DFT results

TiTaGe2Si2 (F222, no. 22) (under +4.5% shear between [010] and [001]) was studied in PBE+SOC, where its near-Fermi-level density of states (DOS, window half-width ≈ 0.2 eV) equals 0.291 states/eV per atom. Within GGA-PBEsol, Mg3CdO4 (Pm-3m, no. 221) (+2% (001) biaxial strain) is found to have an ε(0) of 25.1. HfPt2CoSi4 (Pm, no. 6) was studied in GGA-PBE, where its average of the 10 shortest interatomic distances from the Hf site equals 2.744 angstrom. WMo3 (P2/m) was studied in GGA-PBEsol, where its lattice parameter a equals 2.720 angstrom, its unit-cell parameter b equals 4.438 angstrom, its length of lattice vector c equals 5.200 angstrom, its density equals 12.67 g/cm3, its mean nearest-neighbour distance equals 2.713 angstrom and its interaxial angle β in the conventional cell equals 100.1 deg. α′-Ag3In (under an applied pressure of 20 GPa) was studied in GGA-PBEsol, where its softest optical mode frequency at q = 0 (negative if unstable) equals 136.7 cm⁻¹. SnCrO3 (P21/m, no. 11) was studied in PBE+U, where its maximum local spin moment equals 2.960 μ_B. Al3P2As (Imm2, no. 44) (-2.25% [001] uniaxial strain, lateral dimensions fixed) was studied in GGA-PBE, where its theoretical E_gap equals 1.41 eV. GaAlAs2 (P3m1, no. 156) (-0.8% (0001) biaxial strain) was studied in GFN1-xTB (tight binding), where its strain energy per atom equals 1.245 meV/atom and its mean in-plane normal stress in the tension-positive convention equals -1.113 GPa. Within PET-OMat-S (machine-learned potential), rhombohedral BiAlO3 (under an applied pressure of 2.5 GPa) is found to have a mean atomic volume of 11.2 Å³/atom. Within r²SCAN, 8H-silicon carbide (-4.5% [0001] uniaxial strain, lateral dimensions fixed) is found to have a harmonic mean of the directional hole effective masses of 0.520 m_e, a strain energy per atom of 40.07 meV/atom and a uniaxial stress (tension positive) of -28.43 GPa. Experiment gives unstrained SiC (6H, P63mc) a hole mass of 1 m_e (single overall value). scandium phosphate (I-4, no. 82) (in the unit cell of AlPO4) was studied in r2SCAN0, where its theoretical E_gap equals 8.49 eV. Measurements on unstrained ScPO4 (I41/amd) find an optical gap of 7.5 eV (powder, exciton peak in VUV luminescence excitation spectrum). BaTaO3 (Pm-3m, no. 221) (-1% (111) biaxial strain) was studied in r²SCAN, where its near-Fermi-level density of states (DOS, window half-width ≈ 0.2 eV) equals 0.229 states/eV per atom, its strain energy per atom equals 2.911 meV/atom and its mean in-plane normal stress in the tension-positive convention equals -3.187 GPa.